{"formula": "molybdenum ditelluride", "case": "freestanding sheet", "xc": "PBEsol", "calculated direct gap Eg,dir [eV]": 1.205}
{"formula": "InGa₂N₃", "sg": "No. 119", "case": "+1% axial strain in the [001] direction", "xc": "PBE", "calculated direct gap Eg,dir [eV]": 0.488}
{"formula": "Sr₂OCl₂", "sg": "No. 65", "case": "under an applied pressure of 6 GPa", "xc": "HSE06@PBE", "calculated direct gap Eg,dir [eV]": 5.391}
{"formula": "zinc-blende GaP", "sg": "F-43m", "xc": "PBE0@PBE", "calculated direct gap Eg,dir [eV]": 3.390, "measured": "smallest direct gap 2.78 eV (zincblende, 300 K)"}
{"formula": "MnSbSe₂I", "sg": "No. 12", "case": "AFM, alternating (001) planes", "xc": "PBEsol", "calculated direct gap Eg,dir [eV]": 0.517}
{"formula": "SnSiO4", "sg": "Cmmm", "case": "-1% biaxial strain in the (001) plane", "xc": "r2SCANh", "calculated direct gap Eg,dir [eV]": 3.998}
{"formula": "In₃AlP₃As", "sg": "No. 156", "case": "at the lattice parameters of Ga₃AlP₃As", "xc": "HSE06", "calculated direct gap Eg,dir [eV]": 1.852}
{"formula": "yttrium orthoaluminate", "sg": "No. 148", "case": "under an applied pressure of 4 GPa", "xc": "HSE06@PBE", "calculated direct gap Eg,dir [eV]": 6.818}
{"formula": "In₂GaP₂As", "sg": "No. 156", "xc": "PBE", "calculated direct gap Eg,dir [eV]": 0.214}
{"formula": "rubidium aluminate", "sg": "No. 227", "case": "at the lattice parameters of CsAlO₂", "xc": "LDA", "calculated direct gap Eg,dir [eV]": 3.306}
{"formula": "ordered Hf₀.₅Zr₀.₅O₂", "sg": "No. 115", "xc": "AM05", "calculated direct gap Eg,dir [eV]": 4.342}
{"formula": "tin diselenide", "case": "freestanding sheet, biaxial strain ε∥ = +2.4%", "xc": "HSE06@PBE", "calculated direct gap Eg,dir [eV]": 1.729}
{"formula": "ordered Ga₀.₅Al₀.₅N", "sg": "No. 156", "case": "ε_biax = +1% in the (0001) plane, all other strains zero", "xc": "PBE", "calculated direct gap Eg,dir [eV]": 2.591}
{"formula": "ScLuAl2O6", "sg": "P21/c", "xc": "HSE03", "calculated direct gap Eg,dir [eV]": 4.498}
{"formula": "Al₃PAs₂", "sg": "No. 186", "xc": "PBE0@PBE", "calculated direct gap Eg,dir [eV]": 3.300}
{"formula": "ordered AlP₀.₅As₀.₅", "sg": "No. 156", "case": "ε_biax = +3% in the (0001) plane, all other strains zero", "xc": "HSE06@PBE", "calculated direct gap Eg,dir [eV]": 2.176}
{"formula": "AgLiTa2O6", "sg": "Cmmm", "case": "on the lattice of NaLiTa2O6", "xc": "HSE06@PBE", "calculated direct gap Eg,dir [eV]": 3.534}
{"formula": "hafnium germanate", "sg": "No. 12", "xc": "r2SCAN", "calculated direct gap Eg,dir [eV]": 4.407}
{"formula": "SnGe₂SiO₈", "sg": "No. 5", "case": "under biaxial strain of -1.5% in the (100) plane", "xc": "PBE+D3(BJ)", "calculated direct gap Eg,dir [eV]": 2.993}
{"formula": "ordered Ge₀.₅Si₂.₅N₄", "sg": "No. 6", "case": "ε_biax = -2.4% in the (001) plane, all other strains zero", "xc": "HSE06@PBE", "calculated direct gap Eg,dir [eV]": 5.980}
{"formula": "GaBN₂", "sg": "No. 25", "case": "under an applied pressure of 1.5 GPa", "xc": "GW (G0W0@PBE)", "calculated direct gap Eg,dir [eV]": 3.791}
{"formula": "Cs2LiLuCl6", "sg": "R-3m", "case": "+2.4% uniaxial strain along [11-20], other dimensions held", "xc": "HSE06@PBE", "calculated direct gap Eg,dir [eV]": 6.821}
{"formula": "CdZn2S3", "sg": "P3m1", "case": "-3% uniaxial strain along [11-20]", "xc": "LDA", "calculated direct gap Eg,dir [eV]": 1.157}
{"formula": "RbMg₂AsSe", "sg": "No. 119", "case": "ε_biax = -1.5% in the (001) plane, all other strains zero", "xc": "PBEsol", "calculated direct gap Eg,dir [eV]": 0.777}
{"formula": "MgCd₂Se₃", "sg": "No. 4", "case": "+1% uniaxial deformation along [010], cell otherwise fixed", "xc": "HSE03", "calculated direct gap Eg,dir [eV]": 1.960}
{"formula": "tantalum pentoxide", "sg": "No. 12", "xc": "HSE06@PBE", "calculated direct gap Eg,dir [eV]": 5.137, "measured": "Ta2O5 (Amm2): band gap 4.0 eV (powder, diffuse reflectance)"}
{"formula": "GaB₅N₄P₂", "sg": "No. 38", "xc": "GFN1-xTB (tight binding)", "calculated direct gap Eg,dir [eV]": 0.845}
{"formula": "bismuth telluride", "sg": "No. 166", "case": "under biaxial strain of -0.75% in the (0001) plane", "xc": "PBEsol", "calculated direct gap Eg,dir [eV]": 0.226, "measured": "unstrained Bi2Te3 (R-3m): smallest direct gap 0.18 eV"}
{"formula": "BaPbSi₂O₆", "sg": "No. 38", "xc": "PBE0@PBE", "calculated direct gap Eg,dir [eV]": 5.367}
{"formula": "Hf3TiO8", "sg": "Immm", "case": "+3% uniaxial strain along [100], other dimensions held", "xc": "revPBE", "calculated direct gap Eg,dir [eV]": 2.465}
{"formula": "LaYAl₂O₆", "sg": "No. 164", "case": "at the lattice parameters of LaScAl₂O₆", "xc": "PBE", "calculated direct gap Eg,dir [eV]": 4.013}
{"formula": "Cd₂ZnS₂Se", "sg": "No. 119", "case": "under biaxial strain of +1% in the (001) plane", "xc": "WC", "calculated direct gap Eg,dir [eV]": 0.930}